We ran rev-vdW-DF2 on tetragonal Nb2TaSi2 (space group P4/mbm) (remark: doubtful: it includes the strain energy of another functional's geometry) and found that its heat of formation is -0.62 eV per atom.
When trigonal Ir2SrO6 (space group P-31m) is calculated with PBEsol, the heat of formation is -1.33 eV per atom.
We ran PBEsol on tetragonal ordered Hf0.5Ti0.5Ag5 (space group I4/mmm) and found that its heat of formation is 0.01 eV per atom.
We ran MACE-MPA-0 (machine-learned potential) on Sr4Ir2CdIn3 (space group Cm) and found that its heat of formation is -0.35 eV per atom.
When hexagonal Sn2In3RhLa3 (space group P-62m) is calculated with HSE06 (remark: doubtful: it includes the strain energy of another functional's geometry), the heat of formation is -0.86 eV per atom.
We ran PBEsol on monoclinic Sn2W3TaHf2 (space group Cm) and found that its heat of formation is -0.07 eV per atom.
When tetragonal PdNb (space group P4/mmm) is calculated with PET-MAD-S 1.6 (machine-learned potential), the heat of formation is -0.33 eV per atom.
When monoclinic ordered Cs0.2Rb0.8F (space group C2/m) is calculated with PBEsol, the heat of formation is -2.66 eV per atom.
When rhombohedral CuCo (space group R-3m) is calculated with HSE06 (remark: doubtful: it includes the strain energy of another functional's geometry), the heat of formation is 0.05 eV per atom.
When orthorhombic Ag3GeS4 (space group Pmn21) is calculated with PET-MAD-S 1.6 (machine-learned potential), the heat of formation is -0.25 eV per atom.
We ran HSE06 on tetragonal NaBH4 (sodium borohydride) (space group P42/nmc) and found that its heat of formation is -0.35 eV per atom. Experiment gives NaBH4 (Fm-3m) a formation enthalpy of -183 kJ/mol (298 K).
When tetragonal GaAuMg2Se4 (space group I-42m) is calculated with PBEsol, the heat of formation is -0.75 eV per atom.
When Ti5NbCo6 (space group Immm) is calculated with r2SCAN+rVV10 (remark: doubtful: it includes the strain energy of another functional's geometry), the heat of formation is -0.25 eV per atom.
When AlB2-type TaB2 (space group P6/mmm) is calculated with PBEsol, the heat of formation is -0.71 eV per atom. In the lab, it shows a formation enthalpy of -194.7 kJ/mol, or -0.6726 eV/atom (298 K, calorimetry).
When monoclinic SnHgCu2Se2Te2 (space group C2) is calculated with PBEsol, the heat of formation is -0.18 eV per atom.
When hexagonal SnAu2Ba2As (space group P-6m2) is calculated with PBEsol, the heat of formation is -0.81 eV per atom.